Computed values

hexagonal GaAl2As3 (#186), P(As) (next to 4 Al), 1/24 substitution by HISS → theoretical max. energy gap near EF 2.145 eV, theoretical E_gap (HOMO-LUMO) 2.145 eV
AsOF (P21/c) by GW (G0W0 from r²SCAN) → theoretical max. energy gap near EF 6.602 eV, theoretical E_gap (HOMO-LUMO) 6.602 eV
monoclinic Ga6PAs5 (#5), v(As)^{0} (site 3 of 3), calculated in a cell of 36 atoms by DFT-r2SCAN → theoretical max. energy gap near EF 0.492 eV, theoretical E_gap (HOMO-LUMO) 0.000 eV
ferroelectric LiNbO3, Sb(Li), 1/8 substitution by DFT-r2SCAN (remark: doubtful: the moment doesn't fit the electron count, so bands are partly filled on this k-mesh) → theoretical max. energy gap near EF 1.907 eV, theoretical E_gap (HOMO-LUMO) 0.000 eV; vs measured: undoped LiNbO3 (R3c): optical gap 3.8 eV (single crystal, onset of fundamental absorption, approximate)
MgSiO3 post-perovskite, Se(Si), dopant: Se, 16.7% by r²SCAN+D4 → theoretical max. energy gap near EF 3.146 eV, theoretical E_gap (HOMO-LUMO) 3.146 eV; vs measured: undoped MgSiO3 (enstatite, Pbca): band gap 8.8 eV (300 K, normal-incidence specular reflectance)
cubic Gd2O3 (#206), Lu(Gd) (site 1 of 2), 1/16 substitution by DFT-HSE06 → theoretical max. energy gap near EF 5.035 eV, theoretical E_gap (HOMO-LUMO) 5.035 eV, total magnetic moment per cell 105 Bohr magnetons, highest spin moment of any atom 6.929 Bohr magnetons; vs measured: undoped Gd2O3 (Ia-3): band gap 5.4 eV (at an unstated temperature)
tetragonal Cs2SrMgBi2 (#115) by r²SCAN+D4 → theoretical max. energy gap near EF 0.995 eV, theoretical E_gap (HOMO-LUMO) 0.995 eV
tetragonal Rb2CdCl2Br2 (#139), Cu(i)^{0}, calculated in a cell of 35 atoms by DFT-HSE06 → theoretical max. energy gap near EF 2.243 eV, highest spin moment of any atom 0.082 Bohr magnetons
orthorhombic Rb2GeAs2 (#72) by DFT-HSE06 → theoretical max. energy gap near EF 1.600 eV, theoretical E_gap (HOMO-LUMO) 1.600 eV
tetragonal LiAgGa2Se4 (#82), Te(Se), 1/20 substitution by DFT-HSE06 → theoretical max. energy gap near EF 2.256 eV, theoretical E_gap (HOMO-LUMO) 2.256 eV; vs measured: undoped Li0.5Ag0.5GaSe2 (alloy, I-42d): band gap 2.2 eV
delafossite ScCuO2 (#166), Rh(Sc), 1/7 substitution by GW (G0W0 from r²SCAN) → theoretical max. energy gap near EF 3.099 eV, theoretical E_gap (HOMO-LUMO) 3.099 eV; vs measured: undoped ScCuO2 (3-layer polytype, R-3m): optical gap 3.88 eV (powder, UV-vis absorption spectra)
ilmenite-type ZnTiO3, Cd(Zn), dopant: Cd, 12.5% by TASK → theoretical max. energy gap near EF 4.064 eV, theoretical E_gap (HOMO-LUMO) 4.064 eV; vs measured: undoped ZnTiO3 (R-3): band gap 3.1 eV
C40 CrSi2 (#180), S(Cr), 1/9 substitution by DFT-HSE06 → theoretical max. energy gap near EF 0.377 eV, theoretical E_gap (HOMO-LUMO) 0.377 eV; vs measured: undoped CrSi2 (P6222): band gap 0.3 eV (300 K)
hexagonal CsZnAs (#187), As(i)^{0}, calculated in a cell of 36 atoms by DFT-HSE06 → theoretical max. energy gap near EF 1.249 eV, theoretical E_gap (HOMO-LUMO) 0.000 eV
galena (PbS) by BLYP → theoretical max. energy gap near EF 0.810 eV, theoretical E_gap (HOMO-LUMO) 0.810 eV; vs measured: band gap 0.42 eV (NaCl type)
orthorhombic InGa2AlAs4 (#25), Al(In)^{0}, calculated in a cell of 32 atoms by evGW@r²SCAN → theoretical max. energy gap near EF 1.458 eV, theoretical E_gap (HOMO-LUMO) 1.458 eV
rhombohedral KNbO3, Se(O), 1/21 substitution by DFT (LDA) → theoretical max. energy gap near EF 1.444 eV, theoretical E_gap (HOMO-LUMO) 1.444 eV
orthorhombic InAl3As4 (#25), Ga(In), 1/4 substitution by DD-RSH-CAM → theoretical max. energy gap near EF 2.109 eV, theoretical E_gap (HOMO-LUMO) 2.109 eV
orthorhombic Mg3WN4 (#31) by DFT-HSE06 → theoretical max. energy gap near EF 4.839 eV, theoretical E_gap (HOMO-LUMO) 4.839 eV
monoclinic In6GaP5As2 (#8), Te(As) (site 1 of 2), 1/6 substitution by DFT-HSE06 → theoretical max. energy gap near EF 0.815 eV, theoretical E_gap (HOMO-LUMO) 0.000 eV
delafossite CuAlO2 (R-3m), Cr substituting for Al, 1 in 16 by HISS → theoretical max. energy gap near EF 4.458 eV, theoretical E_gap (HOMO-LUMO) 4.458 eV, total magnetic moment per cell 3 Bohr magnetons, highest spin moment of any atom 2.616 Bohr magnetons
MnGaAlO4 (Cmcm), neutral Al-on-Ga antisite, 28-atom cell by DFT (LDA) (remark: not the ground state) → theoretical max. energy gap near EF 0.277 eV, theoretical E_gap (HOMO-LUMO) 0.277 eV
ZnN4H8Cl2 (C2/m), S substituting for Cl, 1 in 6 by DFT-HSE06 → theoretical max. energy gap near EF 3.384 eV, theoretical E_gap (HOMO-LUMO) 1.799 eV, total magnetic moment per cell 1 Bohr magnetons, highest spin moment of any atom 0.664 Bohr magnetons
monoclinic WO3 (#14), Si(W) (site 2 of 2), 1/8 substitution by DFT-HSE06 → theoretical max. energy gap near EF 2.340 eV, theoretical E_gap (HOMO-LUMO) 2.340 eV, total magnetic moment per cell 2 Bohr magnetons, highest spin moment of any atom 0.762 Bohr magnetons; vs measured: undoped WO3 (P21/c): band gap 2.75 eV
trigonal W2Mo2S5Te3 (#156), S(Te)^{0} (site 2 of 3), calculated in a cell of 48 atoms by HISS → theoretical max. energy gap near EF 0.344 eV, theoretical E_gap (HOMO-LUMO) 0.344 eV
orthorhombic Cd2Zn2S3Se (#42), As(S) (site 2 of 2), 1/12 substitution by r²SCANh (remark: doubtful) → theoretical max. energy gap near EF 0.923 eV
Bi2Ge3O9 (P63/m), Cd substituting for Bi, 1 in 4 by r²SCAN+rVV10 → theoretical max. energy gap near EF 3.192 eV, theoretical E_gap (HOMO-LUMO) 0.065 eV
tetragonal Ga7As6Sb (#119) by HLE16 → theoretical max. energy gap near EF 0.393 eV, theoretical E_gap (HOMO-LUMO) 0.393 eV
tetragonal LiAgAl2Se4 (#82), Sn(Al) (site 2 of 2), 1/8 substitution by DFT-r2SCAN → theoretical max. energy gap near EF 1.168 eV, theoretical E_gap (HOMO-LUMO) 0.047 eV
tetragonal ZrSiO4 (#141), H(O), 1/24 substitution by TM → theoretical max. energy gap near EF 4.058 eV, theoretical E_gap (HOMO-LUMO) 0.382 eV; vs measured: undoped ZrSiO4 (body-centred tetragonal, I41/amd): band gap 6.5 eV (approximate)
monoclinic Na2ScCrSe4 (#10), v(Na)^{0} (site 1 of 2), calculated in a cell of 32 atoms by HISS (remark: doubtful: the moment doesn't fit the electron count, so bands are partly filled on this k-mesh) → theoretical max. energy gap near EF 1.634 eV, theoretical E_gap (HOMO-LUMO) 0.000 eV, total magnetic moment per cell 12 Bohr magnetons, highest spin moment of any atom 3.230 Bohr magnetons
rhombohedral RbSbTe2 (#166) by DFT-HSE06 → theoretical max. energy gap near EF 1.149 eV, theoretical E_gap (HOMO-LUMO) 1.149 eV